DFT results

r2SCAN+D3(BJ) run on Sr₂TeCl₂ (P3̄m1, No. 164) finished: polycrystalline shear modulus in the Voigt-Reuss-Hill approximation = 18.32 GPa, VRH Young's modulus = 47.31 GPa, C11 = 57.83 GPa, C12 = 27.49 GPa, C13 = 29.31 GPa
DFT (PBEsol) run on Hg₄ZnSeTe₄ (Cm, No. 8) finished: wavenumber of the lowest-lying optical phonon at the Brillouin zone centre (negative if imaginary) = 20.53 1/cm
r2SCAN0 run on SnNb₂O₆ (C2/c, No. 15) finished: calculated band gap E_g = 3.37 eV [measured: band gap 2.4 eV]
DFT (PBEsol) run on Sc₃Fe₂RuSi₃ (Amm2, No. 38), -2.4% biaxial strain in the (001) plane finished: volume per atom = 14.0 Å3/atom